Computed values

* AgLa2Y in P4/mmm: PBEsol computed band gap 0.00 eV
* SiS$_{2}$ (silicon(IV) sulfide) in P2$_{1}$/c, monoclinic: PBE0 computed band gap 4.83 eV
* KGaGeSe$_{4}$ in I-4, tetragonal: HSE06 computed band gap 3.09 eV [experiment: KGaGeSe4 (monoclinic): band gap 2.32 eV]
* Ba2CaBi2 in P-3m1: HISS computed band gap 0.59 eV
* MgCd$_{3}$S$_{3}$Se in Cm, monoclinic: BEEF-vdW computed band gap 1.22 eV
* ZnHgO$_{2}$ in C2/c, monoclinic, -1.5% (001) biaxial strain: HSE06 computed band gap 2.33 eV
* LaPtSb in F-43m, cubic: GW (G0W0 from PBE) computed band gap 0.79 eV
* K$_{2}$CaMgAs$_{2}$ in P-4m2, tetragonal: TPSSh computed band gap 1.93 eV
* Ba$_{2}$TaSnO$_{6}$ in P4/mmm, tetragonal, under 4 GPa: HSE03 computed band gap 0.00 eV
* scheelite strontium tungsten oxide in I4$_{1}$/a, tetragonal: HSE06 computed band gap 5.95 eV
* BaSr$_{3}$AsSe$_{2}$I in Pm, monoclinic: HSE06 computed band gap 1.19 eV
* Hg$_{4}$CdSe$_{4}$Te in Imm2, orthorhombic: HSEsol computed band gap 0.00 eV
* wurtzite beryllium selenide: DD-r2SCANH computed band gap 4.63 eV [experiment: BeSe (F-43m): band gap 4.2 eV]
* CaPdRuSiGe in C222$_{1}$, orthorhombic: PBEsol computed band gap 0.00 eV
* CdSnGeZnO$_{4}$ in Pm, monoclinic, +4.5% [010]/[001] shear strain: HSE06 computed band gap 1.69 eV
* BeCu2SnSe2S2 in C2: HSE06 computed band gap 1.54 eV
* MgHgS$_{2}$ in P3m1, trigonal, uniaxially strained by +0.75% along [1-100]: DD-RSH-CAM computed band gap 2.02 eV
* Ba$_{2}$HfTiRh$_{2}$As$_{4}$ in C222, orthorhombic: LDA computed band gap 0.00 eV
* CaIrAl3 in I4mm: HSE06 computed band gap 0.00 eV
* SnSc$_{4}$Te$_{7}$ in P-3m1, trigonal: HSE06 computed band gap 0.65 eV
* TiRuSi in I4mm, tetragonal: HSE06 computed band gap 0.00 eV
* NbWSiC$_{3}$ in P3m1, trigonal, +1.6% (10-10) biaxial strain: r2SCAN+SOC computed band gap 0.00 eV
* alpha-SnS in Pnma, +2% uniaxial strain along [001], other dimensions held: PBEsol (remark: doubtful: it relaxed to a cell whose proportions differ from the given one's by over 8%) computed band gap 0.65 eV [experiment: unstrained SnS (orthorhombic layered, Pnma): band gap 1.15 eV (80 K, optical absorption)]
* chalcopyrite cadmium silicon diarsenide: mBEEF computed band gap 1.17 eV [experiment: band gap 1.6 eV (chalcopyrite, 298 K)]
* Nb$_{2}$O$_{3}$ (diniobium trioxide) in C2/c, monoclinic: PBEsol computed band gap 0.00 eV
* TiAl$_{2}$ in P2$_{1}$/m, monoclinic, in the NiAl$_{2}$ lattice: PBEsol+DMFT computed band gap 0.00 eV
* InAl$_{3}$P$_{2}$As$_{2}$ in R3m, rhombohedral: LDA computed band gap 1.21 eV
* Al4P3As in P3m1: HSE06 computed band gap 2.36 eV
* TiMnAl2 in P4/mmm: PBEsol computed band gap 0.00 eV
* In4AuSb5 in R3m: TASK computed band gap 0.00 eV
* YRu$_{2}$GeSi in I4mm, tetragonal: WC computed band gap 0.00 eV
* CdHg2STe2 in P3m1, on the lattice of MgHg2STe2: HSE06 computed band gap 0.19 eV